We ran PBE on MgAg2Al [Fm-3m] and found that its cell parameter a is 6.520 Å, its crystallographic density D_x is 6.400 g/cm³, its mean NN distance is 2.823 Å and its min. internuclear distance is 2.823 Å. When a (001) slab of rocksalt zirconium nitride [#225] (thickness t = 15.9 Å) is calculated with PBEsol, the electronic DOS in a window of about ±0.2 eV centered on the Fermi energy is 0.327 states/eV per atom. We ran MACE-MPA-0 (machine-learned potential) on a neutral Al interstitial in In3AlO6 [R3] (40-atom cell, from the pure elements) and found that its ΔE_f is 0.7 eV. We ran PBE on FeCoPtNi9 [P3m1] and found that its formation energy is 0.0 eV per atom. We ran PBEsol on a (10-10) slab of HfRe2 [#194] (thickness t = 13.6 Å) and found that its calculated energy gap is 0.0 eV. In experiments on bulk HfRe2 (P63/mmc), the band gap is 0 eV (a metal, no gap). We ran PBE on AgPd3Zn4 [R-3m] and found that its atomic volume is 15 Å³/atom. We ran r2SCAN+rVV10 on a sheet of SnPtS2Se2 [P2/m] (2 layers) and found that its electron affinity is 4.8 eV. We ran PW91 on a (111) slab of α′-Ag3In [#221] (thickness t = 14.7 Å) (remark: doubtful) and found that its electronic DOS in a window of about ±0.2 eV centered on the Fermi energy is 0.448 states/eV per atom. We ran PBE on W_{Ta} (site 2 of 2) in C5Ta4Zr [#166] (x_W = 8.33%) and found that its cell parameter a is 3.191 Å, its unit-cell parameter c is 39.11 Å, its average bond length at the dopant site (6 nearest neighbors) is 2.238 Å and its volumetric strain based on volume per atom is -0.417 %. We ran PBEsol on the (10-10) surface of K2HgAs [P63/mmc] (13.5 Å film) (remark: doubtful) and found that its electronic DOS in a window of about ±0.2 eV centered on the Fermi energy is 0.221 states/eV per atom. We ran r2SCAN on BiK2Rb [#225] and found that its formation energy is -0.5 eV per atom. When a neutral In vacancy in Li2IrIn [F-43m] (32-atom cell, from the pure elements) is calculated with PET-OMAD-S (machine-learned potential), the ΔE_f is 2.5 eV. When CdO8Sn2Zn3 [#6] is calculated with HSE06@PBE, the calculated widest band gap in the vicinity of the Fermi level is 2.292 eV and the calculated E_LUMO − E_HOMO is 2.292 eV. We ran PBEsol on a (110) slab of FHfN [#216] (thickness t = 12.7 Å) and found that its surface energy γ is 1.1 J/m². We ran PBE on Ge2Hf2NiPt [#160] and found that its calculated smallest direct gap is 1.288 eV. We ran PET-OMAD-S (machine-learned potential) on Al2Au6La2SiSn [#12] and found that its isotropic shear modulus μ (Hill approximation) is 33.81 GPa, its modulus of elasticity (Hill average) is 91.43 GPa, its maximum phonon frequency at Γ (simulation cell) is 335.9 1/cm, its Voigt-Reuss-Hill Poisson ratio ν_VRH is 0.352, its longitudinal acoustic velocity (polycrystalline average) is 3.583 km s⁻¹ and its transverse elastic wave velocity in the polycrystal is 1.713 km s⁻¹.